monoclinic BaP2O5F2 in C2
functional: LDA, of the electrons alone, at long wavelengths
refractive index: 1.646
birefringence: 0.073

Zn(SeCN)2 in P212121
functional: r2SCAN, of the electrons alone, at long wavelengths
refractive index: 1.749
birefringence: 0.304

2H-tungsten diselenide in P63/mmc
functional: r2SCAN, of the electrons alone, at long wavelengths
refractive index: 3.319
birefringence: 1.438
observed: refractive index 4.5, size of the birefringence 1.34 (layered, uniaxial, at 1550 nm, optically negative, spectroscopic ellipsometry)

alpha-rubidium carbonate in P63/mmc
functional: r2SCAN, of the electrons alone, at long wavelengths
refractive index: 1.522
birefringence: 0.121

perovskite calcium titanate in Pnma
functional: r2SCAN, of the electrons alone, at long wavelengths
refractive index: 2.375
birefringence: 0.014
observed: refractive index 2.34 (perovskite, mean index), size of the birefringence 0.002 (perovskite, orthorhombic, single crystal, at 589 nm)

monoclinic Cs2Y2(SeO5)(SeO4)2 in C2/c
functional: r2SCAN, of the electrons alone, at long wavelengths
refractive index: 1.660
birefringence: 0.083

monoclinic SrPb(TeO3)2 in Pm
functional: r2SCAN, of the electrons alone, at long wavelengths
refractive index: 2.111
birefringence: 0.228

K2NbO3(OH) in P21
functional: r2SCAN, of the electrons alone, at long wavelengths
refractive index: 1.922
birefringence: 0.236

orthorhombic Sc3Ti4Ta3O20 in Cmmm
functional: r2SCAN, of the electrons alone, at long wavelengths
refractive index: 2.374
birefringence: 0.184

KAlF4 in P21/c
functional: r2SCAN, of the electrons alone, at long wavelengths
refractive index: 1.394
birefringence: 0.011

rhombohedral HgBC4N4 in R-3
functional: r2SCAN, of the electrons alone, at long wavelengths
refractive index: 1.352
birefringence: 0.090

monoclinic Hf3SiO8 in Cm
functional: r2SCAN, of the electrons alone, at long wavelengths
refractive index: 2.085
birefringence: 0.057

monoclinic cesium tellurate in C2/m
functional: r2SCAN, of the electrons alone, at long wavelengths
refractive index: 1.627
birefringence: 0.015

monoclinic LiSc(CN2)2 in C2/m
functional: r2SCAN, of the electrons alone, at long wavelengths
refractive index: 2.032
birefringence: 0.769

triclinic Na3CaW4O7N5 in P1
functional: r2SCAN, of the electrons alone, at long wavelengths
refractive index: 2.619
birefringence: 0.255

AlO(OH) in Pmn21
functional: r2SCAN, of the electrons alone, at long wavelengths
refractive index: 1.736
birefringence: 0.066
observed: AlO(OH) (diaspore, Pnma): size of the birefringence 0.048 (single crystal, at 589 nm); AlO(OH) (phase not stated): refractive index 1.65 (at 589 nm, mean index; made by steam hydration of Al2O3; neither diaspore nor boehmite)

orthorhombic BaMg2Se2S in Cmc21
functional: r2SCAN, of the electrons alone, at long wavelengths
refractive index: 2.028
birefringence: 0.019

NaHfF5 in Cmcm
functional: r2SCAN, of the electrons alone, at long wavelengths
refractive index: 1.431
birefringence: 0.045

Cu3VSe4 in P-43m
functional: r2SCAN, of the electrons alone
refractive index: 2.783
birefringence: 0.000

NbO2(OCN) in Pc
functional: r2SCAN, of the electrons alone
refractive index: 1.968
birefringence: 0.349

alpha-zirconium tetrafluoride
functional: r2SCAN, of the electrons alone, at long wavelengths
refractive index: 1.646
birefringence: 0.003
observed: ZrF4 (monoclinic, C2/c): refractive index 1.59 (at 589 nm, single value)

rhombohedral KScS2 in R-3m
functional: r2SCAN, of the electrons alone
refractive index: 2.260

Lu3Ge2F17 in P-1
functional: r2SCAN, of the electrons alone, at long wavelengths
refractive index: 1.477
birefringence: 0.007

monoclinic holmium oxide
functional: r2SCAN, of the electrons alone, at long wavelengths
refractive index: 2.013
birefringence: 0.040
observed: refractive index 2.03 (B, at 589 nm)